Crystal  Functional  B_AFQMC [GPa]  AFQMC atomic volume [Å^3/atom]  ΔV/V (AFQMC − DFT) [%]  experimental value
antiperovskite Li₃OBr  AFQMC on the volume (with the RPA's size correction)  50.5  12.29  -0.5  volume 13.35 Å³/atom (diffraction)
ZnGa₂O₄ spinel  AFQMC on the volume (with the RPA's size correction)  195.6  10.44  1.2  bulk modulus 233 GPa (spinel)